Calculated properties

Hf3Zr3IrSb2 in P31m
functional: r²SCAN
cell parameter a: 7.820 Å
length of lattice vector c: 3.655 Å

AlCa2F8 in C2/m, monoclinic
functional: r²SCAN
cell parameter a: 9.398 Å
unit cell dimension b: 7.030 Å
length of lattice vector c: 4.513 Å
mass density: 3.100 g/cm³
⟨dNN⟩: 1.978 Å
cell angle beta (conventional cell): 111.4 degrees

CuNaK2F6 elpasolite, substitutional Hg impurity at the Cu site (Hg_Cu), 1/4 substitution
functional: GGA-PBEsol
cell parameter a: 8.343 Å
average distance from the impurity site to the 6 nearest atoms: 2.155 Å
relative change in mean atomic volume: 4.177 %

In2AgPTe2 in I-4m2, tetragonal
functional: r²SCAN
cell parameter a: 4.385 Å
length of lattice vector c: 19.36 Å
mass density: 5.566 g/cm³
⟨dNN⟩: 2.685 Å
mean P–neighbor distance (4 nearest neighbors): 2.601 Å

BiSrBaAt in R3m, rhombohedral, substitutional Ca impurity at the Sr site (Ca_Sr), 1/7 substitution
functional: r²SCAN
cell parameter a: 5.042 Å
length of lattice vector c: 24.79 Å
average distance from the impurity site to the 6 nearest atoms: 3.495 Å
relative change in mean atomic volume: -0.783 %

L12 Pt3Mn in Pm-3m, cubic, substitutional Ir impurity at the Pt site (Ir_Pt), dopant: Ir, 8.33%
functional: GGA-PBEsol
cell parameter a: 3.865 Å
average distance from the impurity site to the 12 nearest atoms: 2.718 Å
relative change in mean atomic volume: -0.600 %

hexagonal chromium disilicide, substitutional Sn impurity at the Si site (Sn_Si), 1/18 substitution
functional: r²SCAN
cell parameter a: 4.417 Å
length of lattice vector c: 6.380 Å
average distance from the impurity site to the 10 nearest atoms: 2.604 Å
relative change in mean atomic volume: 3.427 %

Al4PAs3 in Amm2, orthorhombic, substitutional N impurity at the P site (N_P), 1/4 substitution
functional: r²SCAN
cell parameter a: 3.930 Å
unit cell dimension b: 7.853 Å
length of lattice vector c: 11.08 Å
average distance from the impurity site to the 4 nearest atoms: 2.020 Å
relative change in mean atomic volume: -3.935 %

Hf4InGaN2 in P-6m2
functional: r²SCAN
cell parameter a: 3.221 Å
length of lattice vector c: 14.30 Å
mass density: 11.98 g/cm³
⟨dNN⟩: 2.426 Å
closest atom–atom distance: 2.243 Å

MgCd7O8 in P3m1, Cu substituting for Cd (site 2 of 3), 1 in 21
functional: r²SCAN
cell parameter a: 7.112 Å
length of lattice vector c: 5.601 Å
average distance from the impurity site to the 4 nearest atoms: 1.973 Å
relative change in mean atomic volume: -1.454 %

Mg2SeI2, free-standing 2D crystal
functional: r²SCAN
cell parameter a: 4.041 Å
thickness between the outermost atoms: 6.519 Å

Ga4NiGd in P21/m, monoclinic, substitutional Zr impurity at the Gd site (Zr_Gd), 1/4 substitution
functional: GGA-PBEsol
cell parameter a: 4.024 Å
unit cell dimension b: 6.462 Å
length of lattice vector c: 7.801 Å
average distance from the impurity site to the 17 nearest atoms: 3.151 Å
relative change in mean atomic volume: -1.765 %

ZnSb2 in P43212, tetragonal
functional: r²SCAN
cell parameter a: 5.947 Å
length of lattice vector c: 21.16 Å

Mn5Si3-type Y5Si3, substitutional Ga impurity at the Si site (Ga_Si), 1/12 substitution
functional: r²SCAN
cell parameter a: 8.461 Å
length of lattice vector c: 6.427 Å
average distance from the impurity site to the 11 nearest atoms: 3.222 Å
relative change in mean atomic volume: 0.560 %

In2ZnTi in P4/mmm, tetragonal
functional: r²SCAN
cell parameter a: 4.242 Å
length of lattice vector c: 4.124 Å

Cu2HgSiSe2Te2 in C2, Cl substituting for Se, 1 in 8
functional: r²SCAN
cell parameter a: 12.70 Å
unit cell dimension b: 6.091 Å
length of lattice vector c: 6.034 Å
average distance from the impurity site to the 4 nearest atoms: 3.090 Å
relative change in mean atomic volume: 2.930 %

Al6P2As3Sb in P3m1, S substituting for As (site 3 of 3), 1 in 9
functional: r²SCAN
cell parameter a: 4.012 Å
length of lattice vector c: 19.77 Å
average distance from the impurity site to the 4 nearest atoms: 2.456 Å
relative change in mean atomic volume: -0.498 %

Ti4GeN2 in Cmcm, Sn substituting for Ti (14-fold site), 1 in 24
functional: r²SCAN
cell parameter a: 3.140 Å
unit cell dimension b: 10.30 Å
length of lattice vector c: 10.83 Å
average distance from the impurity site to the 2 nearest atoms: 2.306 Å
relative change in mean atomic volume: 1.596 %

SnIn8Ca2 in Cmmm, orthorhombic
functional: r²SCAN
cell parameter a: 6.603 Å
unit cell dimension b: 6.615 Å
length of lattice vector c: 13.65 Å

CoAuS2 in R-3m, rhombohedral
functional: GGA-PBEsol
cell parameter a: 3.318 Å
length of lattice vector c: 20.65 Å
mass density: 8.100 g/cm³
⟨dNN⟩: 2.244 Å
closest atom–atom distance: 2.217 Å

Hg3MgSeTe3 in R3m, rhombohedral
functional: r²SCAN
cell parameter a: 4.571 Å
length of lattice vector c: 44.51 Å

HfZrNb2N4 in C2/m, F substituting for N (next to 2 Hf, 3 Nb and 1 Zr), 12.5% F
functional: r²SCAN
remark: doubtful
cell parameter a: 10.58 Å

MgSnPAs in I212121, In substituting for Sn, 1 in 8
functional: r²SCAN
cell parameter a: 5.930 Å
unit cell dimension b: 5.995 Å
length of lattice vector c: 11.84 Å
average distance from the impurity site to the 4 nearest atoms: 2.597 Å
relative change in mean atomic volume: 0.067 %

ytterbium(II) bromide in Pnnm, orthorhombic
functional: HSE
cell parameter a: 6.605 Å
unit cell dimension b: 6.863 Å
length of lattice vector c: 4.318 Å
mass density: 5.648 g/cm³
⟨dNN⟩: 2.875 Å
closest atom–atom distance: 2.875 Å
measured: a = 6.63, b = 6.93, c = 4.37 Å (diffraction, on the paper's own axes)

Nb3TaCa3N8 in R-3m, rhombohedral, substitutional P impurity at the N site (P_N) (3-fold site), dopant: P, 12.5%
functional: r²SCAN
cell parameter a: 6.403 Å
length of lattice vector c: 17.33 Å
average distance from the impurity site to the 3 nearest atoms: 2.508 Å
relative change in mean atomic volume: 6.848 %

RuMgBa2O6 in Fm-3m, cubic, substitutional Zn impurity at the Mg site (Zn_Mg), 1/4 substitution
functional: r²SCAN
remark: not the ground state
cell parameter a: 8.059 Å
average distance from the impurity site to the 6 nearest atoms: 2.102 Å
relative change in mean atomic volume: 0.131 %

manganese(II) oxide in R-3m, rhombohedral, substitutional Ag impurity at the Mn site (Ag_Mn), -3.6% biaxial strain in the (0001) plane, 1/14 doping
functional: GGA-PBEsol
cell parameter a: 3.033 Å
length of lattice vector c: 7.683 Å
average distance from the impurity site to the 6 nearest atoms: 2.418 Å
relative change in mean atomic volume: 1.109 %

AlInLi2Se4 in I-42m, tetragonal
functional: r²SCAN
cell parameter a: 5.690 Å
length of lattice vector c: 12.08 Å

copper(I) dicyanamide in Cmcm, orthorhombic, substitutional As impurity at the Cu site (As_Cu), 1/6 substitution
functional: r2SCAN+D3(BJ)
cell parameter a: 3.324 Å
unit cell dimension b: 5.761 Å
length of lattice vector c: 16.12 Å
average distance from the impurity site to the 2 nearest atoms: 2.068 Å
relative change in mean atomic volume: 1.249 %

ferric titanate in C2/c, monoclinic, substitutional Co impurity at the Fe site (Co_Fe), 1/8 substitution
functional: HSE
cell parameter a: 10.13 Å
unit cell dimension b: 5.008 Å
length of lattice vector c: 7.009 Å
average distance from the impurity site to the 6 nearest atoms: 2.019 Å
relative change in mean atomic volume: -0.230 %

lanthanum oxyorthosilicate in P21/c, monoclinic, substitutional Hf impurity at the La site (Hf_La) (7-fold site), 1/8 substitution
functional: HSE
cell parameter a: 9.429 Å
unit cell dimension b: 7.281 Å
length of lattice vector c: 6.975 Å
average distance from the impurity site to the 7 nearest atoms: 2.269 Å
relative change in mean atomic volume: -3.753 %

W2V2S5Se3 in P3m1, P substituting for S (site 1 of 5), 20% P
functional: r2SCAN+D3(BJ)
cell parameter a: 3.235 Å
length of lattice vector c: 24.58 Å
average distance from the impurity site to the 3 nearest atoms: 2.335 Å
relative change in mean atomic volume: -0.587 %